ordered In1.5Ga1.5Se4 (R-3m), S_Se (next to 2 Ga and 2 In), substitution level 1/16 by optB88-vdW (remark: doubtful: it includes the strain energy of another functional's geometry) → substitution energy -0.27 eV
CuS (copper(II) sulfide) (F-43m) by PBEsol → volume 16.8 Å³/atom; vs lab value: CuS (P63/mmc): volume 16.82 Å³/atom (55 K, diffraction)
Ba3Sc2O7 (I4/mmm), neutral Ba vacancy (12-fold site), 24-atom cell, from the pure elements by HSE06 (remark: doubtful: it includes the strain energy of another functional's geometry) → formation energy 11.01 eV
β-Ti3Au (Pm-3n), Mo substituting for Au, 12.5% Mo by optB86b-vdW → density of states within about 0.4 eV of the Fermi level 1.254 states/eV per atom
Co2Fe8Si (C2/m) by PET-OMat-S (machine-learned potential) → volume 11.3 Å³/atom
NiCs2Cl5 (I4mm) by HSE06 → bulk modulus 10 GPa
TlLi2ICl2 (I-42m) by LDA (remark: doubtful) → hole mass (harmonic mean over directions) 1.037 m_e
CaPb2Br6, sheet by r2SCAN+rVV10 → ionization energy 7.31 eV
Ta2Si (ditantalum silicide) (I4/mcm), vanadium substitutional on Si, substitution level 1/8 by r2SCAN+SOC → substitution energy 2.36 eV
MoVTe4 (Cm), sheet, 1 layer by HSE06+D3(BJ) → work function 5.04 eV
Ni3CoB4 (Pm) by optPBE-vdW → density of states within about 0.4 eV of the Fermi level 0.491 states/eV per atom, energy of mixing from CoB and NiB in the Pnma structure 4.097 meV/atom
Sn3Pd4SrBa2 (P-4m2) by PBEsol → density of states within about 0.4 eV of the Fermi level 0.616 states/eV per atom
PtHf2S3Se3 (Cm), 2D sheet, 2 monolayers by LDA → computed band gap 0.71 eV
Al3Ru4B2 (P4/mmm), v_Al× (next to 4 Al, 2 B and 8 Ru), 36-atom host supercell by HISS → density of states within about 0.4 eV of the Fermi level 0.210 states/eV per atom
ordered Mg0.5Hg0.5Te (Pmn21), (100) surface plane, 6.9-Å-thick slab by r2SCAN+rVV10+SOC (remark: doubtful: it includes the strain energy of another functional's geometry) → surface energy 0.38 J/m2
Co3RuLa2 (P63/mmc), Ag_Ru, substitution level 1/6 by HSE06 → substitution energy 0.72 eV